Computed values

GeBiInSe4, two-dimensional crystal by MACE-MPA-0 (machine-learned potential) → formation energy -0.39 eV per atom
LaRu2P2 in I4/mmm, tetragonal by PET-MAD-S 1.6 (machine-learned potential) → formation energy -1.18 eV per atom
SnSSe in P2_1/m, monoclinic, two-dimensional crystal, 1 layer thick by DFT (LDA) (remark: doubtful: it includes the strain energy of another functional's geometry) → formation energy -0.39 eV per atom
GeSi3C6 in Cm, monoclinic by PBE+D3(BJ) (remark: doubtful: it includes the strain energy of another functional's geometry) → formation energy 0.55 eV per atom
TiAl2 in Cmmm, orthorhombic by DFT-PBE → formation energy -0.43 eV per atom
Pb2SnSe3 in P-3m1, trigonal by PET-MAD-S 1.6 (machine-learned potential) → formation energy -0.59 eV per atom
CaMnO3 in Pnma by DFT (LDA) (remark: not the ground state) → formation energy -2.77 eV per atom [observed: formation enthalpy = -1238 kJ/mol (powder)]
AgAuCu2In8 in P422, tetragonal by DFT-PBE (remark: doubtful: it includes the strain energy of another functional's geometry) → formation energy -0.04 eV per atom
PbGeSi6C6Sn2 in Pm, monoclinic, two-dimensional crystal, 1 layer thick by r²SCAN+SOC (remark: doubtful: it includes the strain energy of another functional's geometry) → formation energy 0.28 eV per atom
Li8In4AlGaAs2 in C2/m, monoclinic by PBE+D3(BJ) (remark: doubtful: it includes the strain energy of another functional's geometry) → formation energy -0.35 eV per atom
Hf2ZrSnO8 in P1, triclinic by DFT-PBE (remark: doubtful: it includes the strain energy of another functional's geometry) → formation energy -2.96 eV per atom
InGaAl2Se6 in R3, rhombohedral by DFT-PBE → formation energy -0.60 eV per atom